Simulation summary

Compound & Symmetry & System & Functional & Volume per atom [A^3/atom] & experiment \\
\hline
Fe$_3$Co$_2$ & C2/m, #12 & (001) in-plane biaxial strain of +2.4% & r²SCAN & 11.8 & - \\
tungsten dinitride & P$\bar{6}$m2, #187 & - & r2SCAN+rVV10+SOC & 9.5 & WN2 (R-3m): volume = 13.18 Å³/atom (diffraction) \\
ordered AlP$_{0.25}$As$_{0.75}$ & P$\bar{4}$m2, #115 & (001) in-plane biaxial strain of +3% & GFN1-xTB (tight binding) & 22.0 & - \\
CdMn$_4$Nb & F$\bar{4}$3m, #216 & - & r²SCAN & 16.7 & - \\
InFrS$_2$ & C2/c, #15 & - & r2SCAN+rVV10 & 34.5 & - \\
LaAuSb & P3m1 & - & BEEF-vdW & 27.9 & LaAuSb (P63/mmc): volume = 26.13 Å³/atom (295 K, diffraction) \\
rhombohedral Mg5SSeTe3 & R3m & uniaxial [0001] strain of -1.6% & PBEsol & 29.3 & - \\
SbAsN$_2$O$_2$ & P1, #1 & - & mBEEF & 17.5 & - \\
AlInGa2N2As2 & Pm & +4.5% biaxial strain in the (001) plane & HSE06 & 18.3 & - \\
Rb4Sr4AsPBi2 & I4mm & - & r2SCAN+SOC & 43.1 & - \\
Al$_2$Sr$_2$O$_5$ & C2/m, #12 & - & r2SCAN+D3(BJ)-ATM & 12.6 & - \\
GaNaK$_2$I$_4$ & P2/m, #10 & - & vdW-DF3-opt1 & 37.7 & - \\